First-principles data

Ni, (111) slab, thickness t = 8.1 Å
functional: PBE
WF: 5.07 eV
experimental value: work function = 5.35 eV (fcc, (111) face)

lanthanum manganese silicide (LaMn2Si2) in No. 139, (101) slab, thickness t = 3.7 Å
functional: BLYP
remark: doubtful: it includes the strain energy of another functional's geometry
specific surface energy: 1.23 J m⁻²

Ta2W3Ge2Si8 in Fmm2, Ga substituting for Ge, 16.7% Ga
functional: r2SCAN
cell length a: 4.606 angstrom
unit-cell edge length b: 23.01 angstrom
c-axis length: 8.012 angstrom
mean dopant-site bond length (CN = 10): 2.672 angstrom
change in average atomic volume: 0.039 %

W3MoS8 in Pmm2, Nb substituting for W (site 2 of 3), 1 in 6
functional: PET-OMat-S+D3(BJ) (machine-learned potential)
substitution energy E_sub: -0.79 eV

SiC in No. 6
functional: PBEsol
remark: doubtful: it includes the strain energy of another functional's geometry
formation energy from the elements: 0.44 eV per atom
experimental value: SiC (phase not stated): formation enthalpy = -65.3 kJ/mol (298 K, marked uncertain)

Au2InSn in Pmn21, (100) surface, 8.1 Å film
functional: PBEsol
remark: doubtful
electronic DOS in a window of about ±0.2 eV centered on the Fermi energy: 0.352 states/eV per atom

AlGa4PAs4 in No. 8, (010) slab, thickness t = 6.0 Å
functional: PBEsol
specific surface energy: 0.79 J m⁻²

indium gallium nitride (In2GaN3) in No. 156, neutral In vacancy (VIn) (site 3 of 4), 36-atom simulation cell
functional: HSE06
calculated highest occupied to lowest unoccupied eigenvalue gap: 0.423 eV
maximum site-projected spin moment: 0.550 Bohr magnetons